Simulation summary

With non-SCC DFTB (tight binding), we obtain for zincblende SiC a volume of 10.5 Å³ per atom. Experimentally, it has a volume of 10.35 Å³/atom (diffraction).
Calculations on Sr2TiN2F2 (space group I4/mmm, No. 139) (at p = 10 GPa) with DFT-LDA (remark: doubtful: the gap is so narrow that the bands may be inverted) yield a hole conductivity effective mass (directional harmonic mean) of 0.826 m0.
Calculations on Hf3Co3Ge2Si (space group P-62m, No. 189) (constrained to the Ti3Co3Ge2Si lattice) with DFT-LDA yield a calculated band gap of 0.00 eV.
With DFT (PBEsol), we obtain for YSc2In2N5 (space group R3m) (+2% biaxial strain in the (0001) plane, other dimensions held) a calculated direct gap Eg,dir of 1.801 eV.
With DFT-LDA, we obtain for HfTe2 (space group P-3m1) (remark: without LO-TO splitting) a highest-frequency Γ mode without LO–TO splitting of 185 cm⁻¹.
With PET-MAD-S 1.6 (machine-learned potential), we obtain for ordered In0.125Ga0.125Al0.75N (space group Pm, No. 6) a volume of 11.1 Å³ per atom.
Calculations on TiWO5 (space group Pmc21) with PBE+U yield an electron effective mass m* of 0.91 m0.
With DFT (PBEsol), we obtain for Sc3Al2N5 (space group C2/m) (+3% biaxial strain in the (100) plane) (remark: doubtful: two programs disagree under PBEsol) an energy relative to the unstrained structure of 25.33 meV atom⁻¹.
Calculations on Hf2Nb2Mo2C5 (space group Cm) (-1.6% biaxial strain in the (001) plane) with r2SCAN meta-GGA yield an average DOS within approximately ±0.4 eV of the Fermi level of 0.331 states/eV per atom, an energy relative to the unstrained structure of 9.950 meV atom⁻¹ and a ⟨σ∥⟩ (tension positive) of -8.183 GPa.
Calculations on NaW2O4 (space group Fd-3m, No. 227) with DFT (PBEsol) yield a volume of 11.8 Å³ per atom.
Calculations on ordered HgS0.25Te0.75 (space group P-4m2, No. 115) with Stillinger-Weber (force field) yield a bulk modulus K of 47 GPa.
Calculations on beta-Ni3Sb (space group Fm-3m) with DFT (PBE) yield an average DOS within approximately ±0.2 eV of the Fermi level of 0.687 states/eV per atom and a Fermi-surface average of vF of 5.035 10⁵ m/s.
With DFT (PBEsol), we obtain for ordered TiSi0.5Ge0.5 (space group C2/m, No. 12) (-3.6% biaxial strain parallel to (001)) a calculated band gap of 0.00 eV.
With DFT (PBEsol), we obtain for CdZnSSe (space group P3m1) a calculated direct gap Eg,dir of 0.591 eV. When Cd0.5Zn0.5S0.5Se0.5 (wurtzite, P63mc) is measured, the band gap is 2.45 eV (film, 300 K, optical transmission).
With PW91+SOC, we obtain for CuSiSb2 (space group P4/mmm, No. 123) (at p = 4 GPa) a volume of 19.6 Å³ per atom.
Calculations on cubic SrTiO3 (space group Pm-3m, No. 221) with LDA (VWN) (remark: doubtful: it includes the strain energy of another functional's geometry) yield an energy relative to the P63/mmc phase of -54.82 meV atom⁻¹.